Calculated properties

- Cd5SSe2Te2 [R3m]: SevenNet-l3i5 (machine-learned potential) (remark: without LO-TO splitting) top optical phonon 252 cm⁻¹
- cubic KNbO3, (001) biaxial strain, ε = -1%: GW (G₀W₀@LDA) computed smallest direct gap 3.359 eV
- trigonal ordered Ga0.5Al0.5N [P3m1, no. 156]: DFT-PBE static permittivity 9.8
- ZnSe, (001) biaxial strain, ε = +1.2%: DFT-PBEsol volume 22.6 Å³ per atom [experiment: unstrained ZnSe (F-43m): volume = 22.76 Å³/atom (diffraction)]
- MnCoB2P2 [Pm]: DFT-PBE net moment 0.20 μB per atom
- tetragonal EuIr4B4 [P42/n, no. 86]: PBE+U lattice constant a 7.722 Å, lattice constant c 3.975 Å [experiment: a = 7.622, c = 3.977 Å (diffraction)]
- tetragonal ordered Mg0.5Zn0.5Te [P-4m2, no. 115], +3% equibiaxial strain in (001), other strain components zero: DFT (LDA) computed smallest direct gap 1.168 eV
- orthorhombic LiBiTeO6 [Imma, no. 74], +1.5% equibiaxial strain in (001), other strain components zero: DFT-PBEsol (remark: doubtful: the gap is so narrow that the bands may be crossed or inverted) computed band gap 0.14 eV
- tetragonal Ca2H2ClBr [P4mm, no. 99]: optB88-vdW (remark: doubtful) mean electron mass 0.76 electron masses
- trigonal ordered Cd0.25Zn0.75S0.75Se0.25 [P3m1, no. 156], (0001) biaxial strain, ε = +4.5%: WC computed smallest direct gap 1.208 eV
- monoclinic ordered CuAlS0.5Se1.5 [C2, no. 5]: PET-OMAD-S (machine-learned potential) volume 20.4 Å³ per atom
- Hf5SiN8 [F-43m]: HSE06@PBE computed smallest direct gap 2.280 eV